Calculated properties

1. InAl3N4 in #8: r2SCAN calculated minimum vertical band gap 2.761 eV
2. Ca2RuNbO6 in I4/m, on the lattice of Sr2RuNbO6: PBE density of states within about 0.2 eV of the Fermi energy 0.393 states/eV per atom, spin polarisation in the vicinity of the Fermi level -94.89 %, largest atomic spin magnetic moment 0.605 Bohr magnetons
3. Li2PdH4 in #139, +3% (001) biaxial strain: PBE (remark: without LO-TO splitting) highest optical phonon frequency at Γ 1864 cm^-1
4. Ag3In3Sn2 in #25, external pressure of 1 GPa: LDA atomic volume 21.4 Å^3/atom
5. Ti3MoN4 in Cmmm: PBE (remark: doubtful: it includes the strain energy of another functional's geometry) formation enthalpy -1.56 eV/atom
6. SnSi4C5 in #119, [100], [001] shear strain component = +5.4%: PBE avg. NN distance r_NN 1.913 Å, minimum distance from Sn to its nearest neighbors 2.110 Å, longest Sn bond length in the first coordination shell 2.166 Å
7. PbGaAlTe4 in #23: MACE-MPA-0 (machine-learned potential) (remark: without LO-TO splitting) highest optical phonon frequency at Γ 282 cm^-1
8. In5P4As in #160: GFN1-xTB (tight binding) lowest zone-centre optic mode frequency (negative when imaginary) 25.97 cm^-1
9. 1T-NiTe2: LDA (remark: without LO-TO splitting) highest optical phonon frequency at Γ 226 cm^-1
10. RuCo7 in #38, +2% strain applied along the [010] axis: PBE net magnetization 1.42 μ_B/atom
11. GeSi7 in #215: PET-OMAD-S (machine-learned potential) formation enthalpy 0.00 eV/atom
12. AgLiTa2S6 in #65: r2SCAN formation enthalpy -0.81 eV/atom
13. tungstenite (WS2) in #194: LDA atomic volume 17.1 Å^3/atom; vs observed: volume 17.68 Å³/atom (diffraction)
14. Hf4S5Te3 in #6, uniaxial strain ∥ [010]: +3%, transverse dimensions constant: PBE+D3(BJ) total energy per atom referenced to zero strain 6.094 meV/atom, applied uniaxial stress (σ > 0 for tension) 2.917 GPa
15. HfTaNb2N4 in #156: r2SCAN atomic volume 11.1 Å^3/atom
16. Mo2SeTe3, free-standing 2D crystal, ε_yy = +1%, other strain components zero, y in-plane and ⊥ shortest lattice vector: PBEsol (remark: doubtful) E_vac − E_CBM 3.70 eV